Calculated properties

Within DFT (r2SCAN), La2Ni3P4 [P-4m2, #115] is found to have a volume of 17 Å^3/atom.
ZrTiCo2 [Fm-3m, #225] was studied in DFT (r2SCAN), where its volume equals 15 Å^3/atom.
In experiments on Tl2B2Se7 (C2/c), the volume is 25.43 Å³/atom (diffraction). Within HSE06+D3, Tl2B2Se7 [C2/c, #15] is found to have a volume of 26 Å^3/atom.
HfSnO4 [P2/c] was studied in DFT (r2SCAN), where its volume equals 12 Å^3/atom.
UNbC2 [R-3m, #166] was studied in DFT (r2SCAN), where its volume equals 13 Å^3/atom.
Within DFT (r2SCAN), Cr3Te2S2 [C2/m, #12] is found to have a volume of 22 Å^3/atom.